Calculations on O substituting for P (site 2 of 4) in monoclinic In₄GaP₄Sb (Cm, No. 8) (1 of 12 replaced) with PBEsol yield a substitution energy of -0.92 eV.
With SevenNet-l3i5 (machine-learned potential), we obtain for hexagonal Ba₄Nb₂O₉ (P6₃/m, No. 176) an energy of formation of -2.82 eV/atom.
With r²SCAN, we obtain for Cd substituting for Na in tetragonal Cs₂NaLiTe₂ (P4̄m2, No. 115) (1 of 4 replaced) a lattice constant a of 5.238 Å, a lattice constant c of 8.415 Å, a mean distance from the doped site to its 4 nearest neighbours of 3.063 Å and a change in volume per atom of 0.292 %.
Calculations on the rhombohedral AgCu₈ (101̄1) surface (R3̄, No. 148) (11.3 Å thick) with r²SCAN yield a theoretical band gap of 0.00 eV.
With r²SCAN, we obtain for La6PtSe5 (C2/m) a shortest distance between two atoms of 2.972 Å.
Calculations on tetragonal MnAgZn (P4/nmm, No. 129) with r²SCAN (remark: doubtful: a missing or small moment may come from starting with too little spin, or none) yield an energy of formation of 0.16 eV/atom.
Calculations on AuCu3-type UPb₃ with HSE06 (remark: not the ground state) yield a density of states within about 0.4 eV of the Fermi level of 0.503 states/eV per atom, a spin polarisation near the Fermi level of 4.36 % and a largest spin moment on one atom of 2.712 μB. Measurements on it find an ordered moment of 1.7 μB (for U, roughly).
Calculations on the orthorhombic RbLiBr₂ (100) surface (Immm, No. 71) (10.7 Å thick) with vdW-DF3-opt2 yield an ionization energy of 6.04 eV.
Calculations on the cubic YbIn₃ (111) surface (Pm3̄m, No. 221) (5.3 Å thick) with HSE06 yield a theoretical band gap of 0.00 eV.
With r2SCAN+SOC, we obtain for the (001) surface of Ba5Sb4 (Cmce) (18.0 Å film) an electron affinity of 1.74 eV.
Calculations on the rhombohedral HgZnO₂ (112̄0) surface (R3̄m, No. 166) (4.8 Å thick) with LDA yield an ionization energy of 5.83 eV.
Calculations on the orthorhombic Sc₂SbBi (100) surface (Pbcm, No. 57) (8.3 Å thick) with optB88-vdW yield a work function of 4.29 eV.